Computed values

β-brass (CuZn) (space group Pm-3m), -3.6% biaxial strain in the (110) plane; vdW-DF-cx; volume: 11.8 Å³/atom; vs observed: unstrained CuZn (Pm-3m): volume 12.77 Å³/atom (diffraction)
trigonal GaAl2P3 (space group P3m1); MACE-MPA-0 (machine-learned potential); volume: 20.8 Å³/atom
rhombohedral In2TeSe (space group R3m); PBE+D3; volume: 33.4 Å³/atom
tetragonal AgCuAl (space group I4mm); PET-OMat-S (machine-learned potential); volume: 14.7 Å³/atom
Si5C4Ge (space group I-4), -1% biaxial strain in the (001) plane; PET-OMAD-S+D3(BJ) (machine-learned potential); volume: 11.6 Å³/atom
cubic B4SbP3 (space group P-43m); PET-OMAD-S (machine-learned potential); volume: 12.9 Å³/atom
orthorhombic Ti2GaAl (space group Pmmm); DFT (PBEsol); volume: 15.4 Å³/atom
cubic BaF2 (space group Fm-3m); PET-OMat-S (machine-learned potential); volume: 20.7 Å³/atom; vs observed: volume 19.86 Å³/atom (diffraction)
triclinic Ta3NbC4 (space group P-1), C2/m configuration, 42% heteroatomic pairs; DFT (PBE); volume: 11.2 Å³/atom
monoclinic ZrNb3Si4 (space group Pm); DFT-LDA; volume: 15.4 Å³/atom
alpha-MoSi2 (space group I4/mmm); DFT (PBE); volume: 13.6 Å³/atom; vs observed: volume 13.42 Å³/atom (diffraction)
monoclinic Ti3IrSi4 (space group Pm); r2SCAN meta-GGA; volume: 14.4 Å³/atom